{"formula": "ZnGeNAs", "sg": "No. 156", "case": "under 2.5 GPa pressure", "xc": "PBEsol", "calculated band gap [eV]": 0.00}
{"formula": "ScNaF4", "sg": "No. 166", "case": "ε_[0001] = +2.4%, uniaxial", "xc": "GLLB-SC", "calculated band gap [eV]": 10.56}
{"formula": "NbRu2", "sg": "Fd-3m", "xc": "rev-vdW-DF2", "calculated band gap [eV]": 0.00}
{"formula": "NaLiB2O4", "sg": "No. 5", "xc": "HSE03", "calculated band gap [eV]": 8.27}
{"formula": "ordered Si0.5Sn0.5", "sg": "No. 186", "case": "ε_[1-100] = -1%, uniaxial", "xc": "GW (G0W0@PBE)", "calculated band gap [eV]": 0.59}
{"formula": "Mg3CdHg2Te6", "sg": "No. 6", "xc": "PBE", "remark": "doubtful", "calculated band gap [eV]": 0.42}
{"formula": "K2TaNbO6", "sg": "No. 225", "xc": "MS2", "calculated band gap [eV]": 1.92, "observed": "KTa0.5Nb0.5O3 (alloy): band gap 3.6 eV"}
{"formula": "ordered SnS0.5Se1.5", "sg": "No. 164", "case": "P-3m1 ordered phase, 12% dissimilar pairs", "xc": "PBE+D3(BJ)", "calculated band gap [eV]": 0.53}
{"formula": "AgBiPCl", "case": "2D sheet, under an in-plane biaxial strain of +2%", "xc": "rSCAN", "calculated band gap [eV]": 0.84}
{"formula": "CuAu-ordered Ga2PAs", "sg": "P-4m2", "case": "-0.5% biaxial strain in the (001) plane", "xc": "GW (G0W0@PBE)", "calculated band gap [eV]": 1.34, "observed": "unstrained GaP0.5As0.5 (alloy, F-43m): band gap 2.05 eV"}
{"formula": "Sc4InAlN6", "sg": "No. 12", "case": "+2% [001] uniaxial strain, lateral dimensions fixed", "xc": "PBE0", "calculated band gap [eV]": 2.71}
{"formula": "m-zirconium(IV) oxide", "case": "biaxially strained by -1.6% in the (010) plane", "xc": "PBE0@PBE", "calculated band gap [eV]": 6.35, "observed": "unstrained ZrO2 (P21/c): band gap 5.5 eV"}